## TiTa₂Al₉ [Fmmm]
DFT (PBEsol) results
density of states within about 0.4 eV of the Fermi energy: 0.266 states/eV per atom
G_VRH: 104.6 GPa
Young's modulus (Voigt–Reuss–Hill average): 247.4 GPa

## Al₃PAsSb [P3m1], lattice parameters set to Ga₃PAsSb values
DFT (PBE) results
remark: without LO-TO splitting
maximum zone-center phonon frequency (no LO-TO splitting): 405 cm⁻¹

## Al₂CS [R3m]
DFT (PBEsol) results
minimum optical phonon frequency ω_min at the Γ point (imaginary modes negative): 143.4 cm⁻¹
relative permittivity εr (electronic contribution, averaged over directions): 7.197

## Pt [Fm-3m]
DFT (PBE) results
C44: 60.78 GPa
VRH Poisson's ratio: 0.402
longitudinal sound speed in the polycrystalline material: 3.903 km/s
aggregate shear-wave velocity VS: 1.583 km/s
θD from the mean sound velocity: 213.5 K
measured: C44 76.5 GPa (fcc), Poisson's ratio 0.39 (298 K, annealed), longitudinal speed of sound 3.96 km/s (298 K), transverse speed of sound 1730 m/s (293 K), Debye temperature 225 K